Simulation summary

formula; space group; system; functional; remark; result; measured
Zn2HgCdTe4; P-4m2; -; optB88-vdW; -; elastic constant C44 20.06 GPa; -
InCuSr2O3S; P4/nmm; K_Sr defect (4-fold site), 1 in 8; DD-r2SCANH; -; "calculated largest eigenvalue gap in the neighborhood of the Fermi level 2.161 eV; calculated gap between the highest occupied and lowest unoccupied levels 0.000 eV"; undoped InCuSr2O3S (P4/nmm): band gap 2.29 eV (powder, diffuse reflectance)
Al6CoRh2Ru3; C2/m; -; DFT-r2SCAN; -; "length of lattice vector a 7.238 Å; length of lattice vector b 12.53 Å; lattice parameter c 4.177 Å"; -
Cu5Au2Pd4; C2/m; (100) facet, 19.2 Å film; optB88-vdW; doubtful; D(E) averaged from about 0.2 eV below to about 0.2 eV above EF 0.310 states/eV per atom; -